Computed values

compound & space group & system & theory & remark & result & expt. \\
\hline
orthorhombic Cs2SnTe4 & Pnma, orthorhombic & - & PBEsol, with faces that a learned potential relaxed and DFT didn't & - & E_f (5 nm NP, from slabs relaxed by MLIP, not DFT) -0.530 eV per atom & - \\
tetragonal RbHfON & P4/nmm, tetragonal & face: (0 0 1) & r2SCAN+rVV10 & - & A({001})/A_total from the Wulff construction 62 % & - \\
orthorhombic Pt8Al & Cmmm, orthorhombic & (131) slab & DFT-r2SCAN & - & surface formation energy 1.9 J/m² & - \\
tetragonal ZnSiTeO6 & P4_2nm, tetragonal & - & DFT-r2SCAN & - & electron density-of-states effective mass 0.34 m0; m*_DOS,h 2.30 m0; smallest splitting between the lowest and next conduction bands near the conduction band minimum 1.26 eV; electron effective mass in the lightest direction 0.33 m0; electron effective mass in the heaviest direction 0.37 m0; energy separation between the CBM and the opposite-spin conduction band edge 0.00 eV & - \\
Nd2B2C2TeSe & Aea2 & - & r2SCAN+rVV10 & - & bulk modulus B 75 GPa & - \\
trigonal GaTiTe3Cl & P-3m1, trigonal & (0001) slab & r2SCAN+D4 & - & workfunction 6.8 eV & - \\
W3FeB3 & Cmcm & - & DFT-r2SCAN & - & D_calc 14.70 g/cm^3; decomposition energy (negative if stable) 5 meV/atom; cohesive energy of the solid 7.10 eV per atom; density of states at the Fermi level 0.37 per eV per atom & - \\
monoclinic MoSb2O8 & P2_1, monoclinic & - & DFT-r2SCAN & - & volume per atom 12 Å³/atom & - \\
RbSn & I41/acd & - & DFT-HSE06 & - & volume per atom 43 Å³/atom & volume = 41.50 Å³/atom (295 K, diffraction) \\
rhombohedral Ti9Au2Si2C6 & R-3m, rhombohedral & - & DFT-r2SCAN & - & volume per atom 13 Å³/atom & - \\
Zn5Ga16Sn3SbAs23 & P1 & (001) surface & DFT-r2SCAN & - & H adsorption energy (r2SCAN) -0.76 eV & - \\
monoclinic MgScHfN3 & C2/m, monoclinic & - & DFT-HSE06 & - & theoretical direct gap E_g^dir 2.42 eV; theoretical SOC-corrected band gap 1.60 eV & - \\
PdAg2 & I4/mmm & (107) surface & r2SCAN+rVV10 & - & workfunction 4.5 eV & - \\
orthorhombic BiInO3 & Pnma, orthorhombic & - & DFT-r2SCAN & - & formation energy per atom -1.5 eV per atom & - \\
CaFe2O4 & Pnma & - & r2SCAN+U & - & net spin moment 0.0 Bohr magnetons per atom & - \\
rhombohedral Sr2CeZrO6 & R3, rhombohedral & - & DFT-r2SCAN & - & G-modulus 45 GPa; Young's modulus 120 GPa & - \\
monoclinic AuP5O13 & P2_1, monoclinic & - & DFT-HSE06 & - & theoretical direct gap E_g^dir 3.05 eV; theoretical SOC-corrected band gap 2.94 eV & - \\
trigonal Na3SeS2 & P321, trigonal & (11-20) slab & r2SCAN+rVV10 & may be polar & surface formation energy 0.5 J/m² & - \\
trigonal Nb2S3 & P-31m, trigonal & - & DFT-r2SCAN & - & D_calc 5.16 g/cm^3; decomposition energy (negative if stable) 64 meV/atom; cohesive energy of the solid 5.62 eV per atom; density of states at the Fermi level 0.30 per eV per atom & Nb2S3 (phase not stated): density = 6 g/cm³ (x-ray) \\
orthorhombic InAl2P3 & Cmc2_1, orthorhombic & - & G₀W₀@r2SCAN, before the exciton & - & theoretical QP gap E_g (G₀W₀, no e–h interaction) 2.79 eV & - \\
rhombohedral CuVMo3S8 & R3m, rhombohedral & - & DFT-HSE06 & - & theoretical E_gap 0.2 eV & - \\
pyrite-type SnO2 & Pa-3, cubic & - & DFT-r2SCAN & - & G-modulus 117 GPa; Young's modulus 301 GPa & SnO2 (P42/mnm): shear modulus = 98 GPa (polycrystal, 293 K), Young's modulus = 263 GPa (298 K) \\
trigonal CsCo20Ge6 & P-3m1, trigonal & - & DFT-r2SCAN & - & G-modulus 56 GPa; Young's modulus 146 GPa & - \\
trigonal PdTeS & P3m1, trigonal & (01-12) slab & r2SCAN+rVV10 & perhaps lowered by a distortion & surface formation energy 0.6 J/m² & - \\
hexagonal Mg2PtIn & P6_3/mmc, hexagonal & (10-11) slab & DFT-r2SCAN & - & surface formation energy 1.1 J/m² & - \\
erlichmanite (OsS2) & - & - & DFT-r2SCAN & - & D_calc 9.42 g/cm^3; decomposition energy (negative if stable) -496 meV/atom; cohesive energy of the solid 5.17 eV per atom & density = 9.47 g/cm³ (cubic), cohesive energy = 5.19 eV per atom \\
trigonal GaIr2O6 & P321, trigonal & - & DFT-r2SCAN & - & formation energy per atom -1.1 eV per atom & - \\
hexagonal Hg3AsS4Cl & P6_3mc, hexagonal & - & r2SCAN+rVV10 & - & net spin moment 0.0 Bohr magnetons per atom & - \\
TaNi2 & I4/mmm & (103) surface, no spin & DFT-PBEsol & - & surface formation energy 3.0 J/m² & - \\
Al3Si2As3 & Pmn21 & - & DFT-r2SCAN & - & formation energy per atom -0.4 eV per atom & - \\
hexagonal B13C3N12 & P-6, hexagonal & - & DFT-r2SCAN & - & volume per atom 10 Å³/atom & - \\
LiInHfZrS6 & C2 & interstitial Cu & r2SCAN+rVV10 & - & lattice volume expansion due to a single copper interstitial 3.6 Å3; Cu-induced change in net cell magnetic moment (one atom added) 0.00 μB & - \\